BiSb3O8 in C2 by DFT-PBEsol -> mean electronic relative permittivity 5.563, long-wavelength refractive index (mean over directions) 2.359
LaAg2HgSi in I4mm by DFT-r2SCAN -> energy of formation -0.4 eV/atom
PbSi4C4Sn in P3m1 by DFT-PBEsol -> density 5.662 g/cm³, mean distance to the nearest neighbour 2.020 Å, lattice constant a 3.159 Å, lattice constant c 16.50 Å, mean distance from the Pb site to its 3 nearest neighbours 3.117 Å
Ba3In2O6 in I4/mmm, +1% uniaxial strain along [110] by optB88-vdW -> calculated band gap 0.9 eV; vs measured: unstrained Ba3In2O6 (tetragonal, I4/mmm): band gap 2.8 eV (powder)
BaIn2P2 in P63/mmc by DFT-PBEsol -> volume 27 Å³/atom; vs measured: BaIn2P2 (P21/m): volume 26.92 Å³/atom (90 K, diffraction)
chalcopyrite AgGaS2 in I-42d, +1.5% uniaxial strain along [001] by DFT-HSE06 -> lowest optical phonon at the zone centre (negative if imaginary) 41.37 cm⁻¹
Fe5Pb in P-3m1 by SOGGA11 -> density of states within about 0.2 eV of the Fermi level 0.760 states/eV per atom, spin polarisation near the Fermi level -27.66 %, largest spin moment on one atom 2.533 μB
cubic calcium metasilicate perovskite by HSE06+BSE -> refractive index at 589 nm with excitons 1.900; vs measured: CaSiO3 (wollastonite, P-1): refractive index 1.632 (at 589 nm, single listed value)